Q: What does PET-OMat-S (machine-learned potential) give for LiI in No. 225?
A: The average volume per atom is 27.2 A^3/atom.
In the lab, it shows a volume of 27.00 Å³/atom (diffraction).

Q: What does PET-OMat-S (machine-learned potential) give for ordered PbZr₀.₅Ti₀.₅O₃ in No. 107 (+1% uniaxial strain along [100])?
A: The average volume per atom is 14.1 A^3/atom.

Task: estimate the DFT-PBEsol result for Rb₄PCl in No. 187 (remark: doubtful: the gap is so narrow that the bands may be crossed or inverted).
Answer: calculated direct band gap 0.381 eV

Task: estimate the DFT-r2SCAN result for Hg₂SnS₃ in No. 164.
Answer: lowest ω_opt(Γ) (< 0 if imaginary) -38.91 cm^-1